DFT results

KScZr₂O₆ (No. 38)
functional: SevenNet-0 (machine-learned potential)
remark: without LO-TO splitting
highest zone-center phonon: 772 cm⁻¹

CdB₂TiO₆ (No. 148)
functional: SCAN
calculated smallest direct gap: 3.346 eV

Au₂Ni₃Sn₂ (No. 12)
functional: PET-OMat-S (machine-learned potential)
shear modulus (Hill average): 22.90 GPa
Young's modulus (Hill average): 63.91 GPa

hafnium dioxide (No. 137)
functional: DFT (PBEsol)
remark: doubtful
shear modulus (Hill average): 77.92 GPa
Young's modulus (Hill average): 207.7 GPa
Poisson's ratio (Hill average): 0.333
experiment: HfO2 (P21/c): shear modulus = 109.2 GPa (powder, sonic resonance at room temperature); HfO2 (monoclinic, P21/c): Young's modulus = 240 GPa (298 K); HfO2 (phase not stated): Poisson's ratio = 0.2

Er2Fe8Co13B6 (Fm-3m)
functional: DFT (PBE)
lattice constant a: 10.72 Å

CuAgCr₂Ti₂S₈ (No. 44), +3% uniaxial deformation along [100]
functional: DFT-LDA
magnetic moment: 0.43 μB per atom

Si₆GeC₅ (No. 157), (0001) in-plane biaxial strain of +2%
functional: DFT (PBE)
hole mass (harmonic mean over directions): 0.517 m_e
mean in-plane stress, positive in tension: 8.501 GPa

rocksalt hafnium monocarbide (No. 225)
functional: DFT-LDA
remark: without LO-TO splitting
highest zone-center phonon: 458 cm⁻¹

2H-carborundum, -1% uniaxial deformation along [1-100]
functional: DFT (PBE)
volume: 10.4 Å³ per atom
experiment: unstrained SiC (P63mc): volume = 10.34 Å³/atom (diffraction)

SnSi11 (C222), -0.8% biaxial strain in the (001) plane
functional: r2SCAN meta-GGA
lattice constant a: 2.695 Å
lattice constant b: 6.802 Å
lattice constant c: 21.09 Å
density: 3.673 g/cm³
mean distance to the nearest neighbour: 2.485 Å
shortest distance from Sn to its first shell of neighbours: 2.695 Å

BiTaS2Se2 (P3m1), at 3 GPa
functional: PBE+D3(BJ)
change in volume: -6.333 %

h-BN (P63/mmc), +1.12% shear strain between [11-20] and [1-100]
functional: GFN1-xTB (tight binding)
remark: doubtful
hole mass (harmonic mean over directions): 1.251 m_e

Y₂ScInN₄ (No. 139)
functional: DFT (PBE)
remark: without LO-TO splitting
highest zone-center phonon: 502 cm⁻¹

LiAsCr4O8 (Imm2)
functional: DFT (PBEsol)
remark: doubtful: differences from other cells or methods may come from unequal k-meshes, smearings or other settings
largest spin moment on one atom: 2.256 μB

calcium metaniobate (No. 136), (001) in-plane biaxial strain of -1.2%
functional: r2SCAN meta-GGA
strain normal to the (001) plane: 0.766 %

ordered Cd₀.₇₅Zn₀.₂₅O (No. 12)
functional: r2SCAN meta-GGA
remark: doubtful: it includes the strain energy of another functional's geometry
formation energy: -1.28 eV per atom